First-principles data

compound; symmetry; case; method; remark; result; lab value
MoP; I41md, No. 109; constrained to the TaP lattice; PBE; without LO-TO splitting; highest zone-center phonon 385 cm-1; unstrained MoP (P-6m2): highest zone-centre phonon 409 cm⁻¹ (single crystal, Raman at room temperature)
alpha-GeTe; R3m, No. 160; -; PBE0@PBE; -; calculated band gap 1.12 eV; optical gap 0.8 eV (crystalline, approximate absorption edge, probably Burstein-shifted above the true gap)
hexagonal B2Ti; -; -1% isotropic strain within the (0001) plane; PET-OMat-S (machine-learned potential); without LO-TO splitting; highest zone-center phonon 923 cm-1; -
rutile O2Sn; P42/mnm, No. 136; -; rigid-ion Morse (force field); without LO-TO splitting; highest zone-center phonon 857 cm-1; highest zone-centre phonon 777 cm⁻¹ (rutile, single crystal, B2g mode)